cubic YOF (space group F4̄3m) by an estimate of Ce³⁺'s light (PBEsol ΔSCF and a learned potential's force constants) => Ce(III) luminescence Stokes shift (est.) 0.04 eV, estimated bandwidth of each component of the Ce³⁺ emission doublet at 300 K 85 meV